First-principles data

cubic YBe2 [Fd-3m, cubic] by r2SCAN => volume per atom 15.2 A^3/atom
rhombohedral Li7BaZn2 [R3m, rhombohedral] by r2SCAN => volume per atom 22.4 A^3/atom
Tl2CdAs2Te5 [R3m] by r2SCANh => volume per atom 30.5 A^3/atom
hexagonal Ba3Ti3O6(BO3)2 [P-62m, hexagonal] by r2SCAN => volume per atom 12.8 A^3/atom; vs measured: volume = 13.03 Å³/atom (diffraction)